Simulation summary

compound, space group, system, functional, remark, result, observed
Sc3As2, R-3m, -, LDA, -, lowest q = 0 optical phonon frequency ν_opt (minus sign if imaginary) 103.7 cm⁻¹, -
NbTi3N4, "Pmmm, #47", -, GFN1-xTB (tight binding), -, lowest q = 0 optical phonon frequency ν_opt (minus sign if imaginary) 72.52 cm⁻¹, -
B20 PtAl, "P2_13, #198", -, optB88-vdW, -, electronic DOS in a window of about ±0.2 eV centered on the Fermi energy 0.221 states/eV per atom, -
ZnIn2TiO6, "R3, #146", -, r2SCAN+D3(BJ), -, computed energy band gap 2.9 eV, -
ZrCuSn, "P-6m2, #187", -, rSCAN, -, electronic DOS in a window of about ±0.2 eV centered on the Fermi energy 0.414 states/eV per atom; energy relative to the P63mc phase 43.97 meV per atom, -
TlAsF4, "C2, #5", -, PBEsol, -, electron effective mass m* 1.34 m_e, -
NbBrCl, "P3m1, #156", -, r2SCAN+D3(BJ), -, electronic DOS in a window of about ±0.2 eV centered on the Fermi energy 0.439 states/eV per atom; mean magnitude of the group velocity on the Fermi surface 5.376 10⁵ m/s, -
Co4Si, I4/m, "-1.5% uniaxial strain along [001], other dimensions held", HSE06, -, magnetic moment 1.4 Bohr magnetons per atom, -
Mg4ZnS3Se2, R3m, +1% biaxial strain in the (0001) plane, PET-OMat-S (machine-learned potential), -, cell volume per atom 24 A^3/atom, -
AgBiOSe, "P4/nmm, #129", "(110) plane strained biaxially by +3%, remaining dimensions unchanged", PBEsol, -, computed energy band gap 0.2 eV, "unstrained AgBiOSe (P4/nmm): band gap = 0.96 eV (powder, optical characterization)"
Si7C, "P-4m2, #115", under biaxial strain of -0.8% in the (110) plane, HSE06, -, strain energy per atom 1.565 meV per atom; average of the two in-plane principal stresses (tension taken as positive) -1.798 GPa, -
RbCuS, "P6_3/mmc, #194", -, HSE06, -, computed energy band gap 1.5 eV, -
wurtzite CdTe, -, -, r²SCAN, -, cell volume per atom 35 A^3/atom, CdTe (F-43m): volume = 34.01 Å³/atom (diffraction)
Heusler NbRu2Ga, Fm-3m, -, r²SCAN, without LO-TO splitting, maximum zone-center phonon frequency (no LO-TO splitting) 240 cm⁻¹, -
CoPt3Si8, "Cmmm, #65", -, HSE06, -, cell volume per atom 15 A^3/atom, -
CdPbAs2, "P-4m2, #115", -, r²SCAN, -, ΔE_f -0.1 eV/atom, -
CoAl4, "I4/mmm, #139", -, PBEsol, -, elastic modulus C33 150.2 GPa; elastic modulus C44 50.60 GPa; Poisson's ratio (Hill) 0.291; longitudinal wave velocity of the polycrystalline aggregate 6.755 km/s; transverse elastic wave velocity in the polycrystal 3.664 km/s; Debye temperature from elastic constants 501.9 K, -
Pd2Ni, "I4/mmm, #139", +3% axial strain along [001] at fixed cross-section, vdW-DF-C09, -, magnetic moment 0.5 Bohr magnetons per atom, -
Ga2Si2O7, "C2/m, #12", -, sX-LDA, -, computed energy band gap 5.5 eV, -
Zr2Sn, "Cmmm, #65", -, PBEsol, without LO-TO splitting, maximum zone-center phonon frequency (no LO-TO splitting) 215 cm⁻¹, -
Gd3GaO6, R3, -, PBEsol+U, -, magnetic moment 2.1 Bohr magnetons per atom, -
W2RuCu, Cmmm, -, PBEsol, -, B_0 291 GPa, -
LiTaF6, Fm-3m, -, vdW-DF3-opt1, -, computed minimum vertical band gap 6.342 eV, -
GaAlB2As4, "Amm2, #38", -, PBEsol, -, lowest q = 0 optical phonon frequency ν_opt (minus sign if imaginary) 72.81 cm⁻¹, -